{"formula": "SnK₂Te₃", "sg": "Cmce", "xc": "r²SCAN+rVV10", "calculated energy gap [eV]": 1.20}
{"formula": "SnLu₂Cl₂", "sg": "P3̄m1", "xc": "hybrid DFT (HSE06)", "calculated energy gap [eV]": 0.00}
{"formula": "FeAs₂O", "sg": "Pmc2₁", "xc": "hybrid DFT (HSE06)", "calculated energy gap [eV]": 1.56}
{"formula": "Ir₂FeLa₂", "sg": "Immm", "xc": "DFT (r2SCAN)", "calculated energy gap [eV]": 0.00}
{"formula": "CrBaCsF₆", "sg": "Imma", "xc": "r²SCAN+U", "calculated energy gap [eV]": 2.94}
{"formula": "RbHgSb", "sg": "P63/mmc", "xc": "r²SCAN+rVV10", "calculated energy gap [eV]": 0.00}
{"formula": "YSc5Se6", "sg": "C2/m", "xc": "hybrid DFT (HSE06)", "calculated energy gap [eV]": 0.00}
{"formula": "CdHoRbBr₆", "sg": "P3̄1c", "xc": "hybrid DFT (HSE06)", "remark": "4f levels left out", "calculated energy gap [eV]": 4.68}
{"formula": "wurtzite GaP", "sg": "P63mc", "xc": "hybrid DFT (HSE06)", "calculated energy gap [eV]": 2.17, "measured": "GaP (P63mc): band gap 2.19 eV (nanostructure, film, 10 K, photoluminescence excitation)"}
{"formula": "C₈H₂₀N₂O₉", "sg": "C2/c", "xc": "hybrid DFT (HSE06)", "calculated energy gap [eV]": 5.19}
{"formula": "ZnAg₃Y₄", "sg": "P4/mmm", "xc": "DFT (r2SCAN)", "calculated energy gap [eV]": 0.00}
{"formula": "CsIBr2", "sg": "R-3m", "xc": "hybrid DFT (HSE06)", "calculated energy gap [eV]": 3.14}
{"formula": "wolframite-type MoMnO₄", "xc": "hybrid DFT (HSE06)", "calculated energy gap [eV]": 2.53}
{"formula": "La₂O₄", "sg": "Immm", "xc": "hybrid DFT (HSE06)", "calculated energy gap [eV]": 4.51}
{"formula": "VTaScO₆", "sg": "P4₂nm", "xc": "hybrid DFT (HSE06)", "calculated energy gap [eV]": 2.78}
{"formula": "Mn₃Fe₂VP₆O₂₄", "sg": "P1", "xc": "hybrid DFT (HSE06)", "calculated energy gap [eV]": 1.25}
{"formula": "Ca₂Si₅N₈", "sg": "Cc", "xc": "GW (G₀W₀@r²SCAN)", "calculated energy gap [eV]": 5.40, "measured": "optical gap 4.96 eV (roughly, at an unstated temperature, by diffuse reflection, on a powder)"}
{"formula": "Y-124 (Cu₄YBa₂O₈)", "xc": "hybrid DFT (HSE06)", "calculated energy gap [eV]": 0.00}
{"formula": "RhTlRb₂F₆", "sg": "Fm3̄m", "xc": "hybrid DFT (HSE06)", "calculated energy gap [eV]": 4.38}
{"formula": "Ca₂SrSbN", "sg": "P4/mmm", "xc": "DFT (r2SCAN)", "calculated energy gap [eV]": 0.56}
{"formula": "HgPbRb₂F₆", "sg": "Fm3̄m", "xc": "DFT (r2SCAN)", "calculated energy gap [eV]": 2.41}
{"formula": "La3Zn8In3", "sg": "Immm", "xc": "DFT (r2SCAN)", "calculated energy gap [eV]": 0.00}
{"formula": "MnEu₂SbO₇", "sg": "Imma", "xc": "hybrid DFT (HSE06)", "calculated energy gap [eV]": 0.79}
{"formula": "Al₄AgLa₂Ge₃", "sg": "P4̄m2", "xc": "DFT (r2SCAN)", "calculated energy gap [eV]": 0.00}